First-principles data

Formula, Symmetry, System, Functional, Remark, Result, measured
hexagonal vanadium disilicide, -, +2% biaxial strain parallel to (11-20), MACE-MPA-0 (machine-learned potential), -, cell volume per atom 13 Å³ per atom, unstrained VSi2 (P6422): volume 12.82 Å³/atom (diffraction)
Mo6GaGe, Pm-3, -, PET-OMAD-S (machine-learned potential), -, cell volume per atom 15 Å³ per atom, -
B2 ruthenium aluminide, "Pm-3m, #221", "ε = -3.6% along [001], all other strain components zero", r²SCAN, -, "basal-plane resistivity scaling figure of merit (ρ0λ) 5.673 10⁻¹⁶ Ω m²; c-axis resistivity–mean free path product 5.056 10⁻¹⁶ Ω m²; strain energy 20.37 meV per atom; σ (uniaxial, tension positive) -14.40 GPa", -
KCuGaBO4, I-4, -, PBEsol, without LO-TO splitting, maximum zone-center phonon frequency (no LO-TO splitting) 857 cm-1, -
Ti3Sb, Pm-3n, -, PBEsol, -, cell volume per atom 17 Å³ per atom, volume 17.76 Å³/atom (diffraction)
gallium vanadate, "Cmcm, #63", -, r2SCAN0, -, theoretical energy gap 5.8 eV, -
BiAu4Sr4Sb3, "P-43m, #215", -, HSE06, -, D(E) averaged from about 0.4 eV below to about 0.4 eV above EF 0.038 states/eV per atom, -
gallium antimonate, "P2/c, #13", -, DD-r2SCANH+SOC, -, theoretical smallest direct gap 4.593 eV, -
TlGaSSe, P63mc, +1.2% biaxial strain in the (0001) plane, rVV10, -, strain energy 1.723 meV per atom; mean biaxial stress (tension positive) 0.832 GPa, -
Ta4Au, Fmmm, -2% biaxial strain in the (010) plane, v2-sregTM, -, D(E) averaged from about 0.2 eV below to about 0.2 eV above EF 0.882 states/eV per atom, -
Zn2SnSiSbP3, P1, -, HSE06, -, Γ-point frequency of the computational cell's topmost phonon branch 459.2 cm-1; mixing energy relative to Zn2SnSiP4 and Zn2SnSiSb4 in the I-4 structure 39.07 meV per atom, -
fluorite-type Sn2Pt, "Fm-3m, #225", -1.2% biaxial strain parallel to (110), OFR2, -, D(E) averaged from about 0.2 eV below to about 0.2 eV above EF 0.333 states/eV per atom; average band velocity magnitude at EF 8.739 10⁵ m/s; strain energy 3.215 meV per atom; mean biaxial stress (tension positive) -1.365 GPa, -
SnMg4GeO8, "F-43m, #216", -, r²SCAN, -, density 4.640 g/cm³; mean NN distance 1.920 Å; lattice constant a 8.417 Å; mean separation ⟨d⟩ between germanium and its 4 closest neighbors 1.806 Å; mean separation ⟨d⟩ between tin and its 4 closest neighbors 1.950 Å, -
AgCuW10, "Immm, #71", -, r²SCAN, -, ΔEf 0.4 eV/atom, -
Al3VZr2, "R-3m, #166", "ε_[0001] = +1.2%, uniaxial", PET-OMat-S (machine-learned potential), -, cell volume per atom 18 Å³ per atom, -
CrInO2, "R-3m, #166", "+1.5% (11-20) biaxial strain, out-of-plane dimension fixed", HLE17, -, magnetic moment 0.8 μ_B/atom, -